Computed values

When C8H6N2O2S4 in P-1 is calculated with HSE06+D3(BJ), the calculated minimum direct band gap is 1.904 eV and the direction-averaged hole mass mh (harmonic mean) is 0.766 m₀. When Sc5Ag4Zn in P4/mmm is calculated with DFT (LDA), the density of states N(E) averaged over approximately EF ± 0.2 eV is 0.923 states/eV per atom. We ran DFT-PBEsol on NaLi2Rh3S6 in R-3 (+1.6% uniaxial strain along [0001], other dimensions held) and found that its CBM effective mass is 0.38 m₀. We ran PET-OMAD-S (machine-learned potential) on BaCdGeS₄ in P2₁/m and found that its enthalpy of formation is -0.95 eV/atom. We ran DFT (r2SCAN) on HfZr3Pb2As2 in P-3m1 (P-3m1 order with 0% unlike pairs) and found that its density of states N(E) averaged over approximately EF ± 0.4 eV is 0.660 states/eV per atom and its configurational energy (P3m1 ordering taken as zero) is 1.174 meV atom⁻¹. When Sn₂Pb₇Si in Cm is calculated with PET-OMAD-S (machine-learned potential), the lowest ω_opt(Γ) (< 0 if imaginary) is 13.47 cm-1. When Cd3Zn3S2Se4 in Pm (+0.8% biaxial strain in the (001) plane) is calculated with DFT (r2SCAN), the CBM effective mass is 0.13 m₀. We ran SevenNet-l3i5 (machine-learned potential) on Ca₂Ni₃Ga in R3̄m and found that its V/N is 16.3 Å³/atom. When Y₃CoZn₂ in P4/mmm is calculated with PBEsol+DMFT, the largest screened d-shell local moment in the paramagnetic phase is 0.603 μB, the max. d-shell μ_inst is 1.547 μB and the quasiparticle mass enhancement factor m*/mb is 1.668. We ran MACE-MPA-0 (machine-learned potential) on W₃Pt in Pm3̄n (in the unit cell of Nb₃Pt) and found that its longitudinal sound speed in the polycrystalline material is 3.329 km s⁻¹, its transverse sound velocity vt of the polycrystalline aggregate is 1.519 km s⁻¹ and its Debye temperature from elastic constants is 196.3 K. We ran hybrid DFT (HSE06) on Ru₂Ni in Cmcm and found that its V/N is 12.4 Å³/atom. We ran LDA+U on monoclinic FeNbO₄ in P2/c ((001) in-plane biaxial strain of -1%) and found that its largest on-site spin moment is 4.199 μB. We ran DFT (r2SCAN) on Ag4TeSeS6 in P1 and found that its calculated E_gap is 1.50 eV. We ran DFT (LDA) on urea (CH4N2O) in P-421m (at 1 GPa) and found that its calculated E_gap is 4.94 eV. In the lab, CH4N2O (P-421m) at ambient pressure shows an optical gap of 6.18 eV (optical data). When Mg₃In₂O₆ in R3m is calculated with DFT (LDA) (remark: doubtful), the direction-averaged hole mass mh (harmonic mean) is 2.340 m₀. When AlVNb₂O₈ in Cm (FM ordering) is calculated with DFT (r2SCAN), the magnetic moment is 0.17 Bohr magnetons per atom. We ran hybrid DFT (HSE06) on Sn₄GeSe₅ in I4 and found that its calculated minimum direct band gap is 0.661 eV. We ran r²SCAN+D3(BJ) on Ti₃NbW₂Ag₂ in Pmm2 (under 3 GPa) and found that its density of states N(E) averaged over approximately EF ± 0.2 eV is 0.901 states/eV per atom. When Mn₄TaNbO₉ in P3c1 is calculated with DFT (r2SCAN), the V/N is 11.7 Å³/atom. When Mn₃FeHg₂Al₂ in Fmmm (in the unit cell of Mn₃FeZn₂Al₂) is calculated with PBEsol+DMFT, the largest screened d-shell local moment in the paramagnetic phase is 2.565 μB and the max. d-shell μ_inst is 2.945 μB. We ran PET-OMat-S (machine-learned potential) on Pb₄HgS₃Se₂ in I4mm and found that its enthalpy of formation is -0.44 eV/atom. We ran PET-MAD-S 1.6 (machine-learned potential) on Ga₅As₂Bi₃ in I4̄m2 and found that its elastic constant C44 is 40.61 GPa, its Hill-averaged Poisson ratio is 0.245, its longitudinal sound speed in the polycrystalline material is 3.685 km s⁻¹, its transverse sound velocity vt of the polycrystalline aggregate is 2.141 km s⁻¹ and its Debye temperature from elastic constants is 232.5 K. We ran v2-sregTM on TlFeSe₂ in C2/m (under uniaxial strain of -2% in the [010] direction) (remark: not the ground state; doubtful) and found that its density of states N(E) averaged over approximately EF ± 0.2 eV is 0.730 states/eV per atom. We ran DFT (r2SCAN) on CoCuIn in I4mm and found that its enthalpy of formation is 0.28 eV/atom. When Ga5AlP5As in P3m1 is calculated with SCAN, the direction-averaged hole mass mh (harmonic mean) is 0.258 m₀. When MoGa₁₂ in Im3̄ is calculated with BEEF-vdW, the density of states N(E) averaged over approximately EF ± 0.4 eV is 0.352 states/eV per atom. We ran DFT (LDA) on Mg₂RuH₆ in Fm3̄m (under 6 GPa) and found that its calculated E_gap is 3.06 eV. We ran mBJ on pyrite-type GeN2 in Pa-3 (-3% uniaxial strain along [111]) and found that its direction-averaged hole mass mh (harmonic mean) is 0.563 m₀ and its median ħω of optical transitions is 10.10 eV. When CuBSSe in Cc (under 12 GPa) is calculated with hybrid DFT (HSE06), the lattice parameter a is 7.115 Å, the cell parameter along the b axis is 7.112 Å, the length of lattice vector c is 5.638 Å, the density is 5.452 g cm⁻³, the mean nearest-neighbour distance is 1.999 Å and the shortest Se nearest-neighbour distance is 2.020 Å. We ran PBEsol+DMFT on CoNi₂Cu₅ in C2/m and found that its largest screened d-shell local moment in the paramagnetic phase is 1.420 μB, its max. d-shell μ_inst is 1.757 μB and its quasiparticle mass enhancement factor m*/mb is 3.658. When MnFe5CoNi in Immm (+3% biaxial strain in the (001) plane) is calculated with DFT-PBEsol, the density of states N(E) averaged over approximately EF ± 0.2 eV is 1.171 states/eV per atom, the spin polarisation of the electronic states near the Fermi level is -9.83 %, the largest on-site spin moment is 2.445 μB and the mean biaxial stress (tension positive) is 6.855 GPa. We ran hybrid DFT (HSE06) on La₂LuSn₂ in Immm (in the unit cell of La₂ScSn₂) and found that its calculated E_gap is 0.00 eV.